AgHg3SbO6 (R-3c): calculated and measured properties

Volume. Calculations give 15.08 Å³/atom with SCAN+rVV10, 15.46 Å³/atom with SevenNet-l3i5+D3(BJ) (machine-learned potential), 15.2 Å³/atom with PBEsol and 15.42 Å³/atom with r2SCAN. Experiment gives 15.32 Å³/atom (293 K, diffraction).

Lattice constant c. Calculations give 12.59 Å with r2SCAN. In the lab it is 12.601 Å (293 K, diffraction).

Lattice constant a. Calculations give 9.656 Å with r2SCAN. Measurements give 9.627 Å (293 K, diffraction).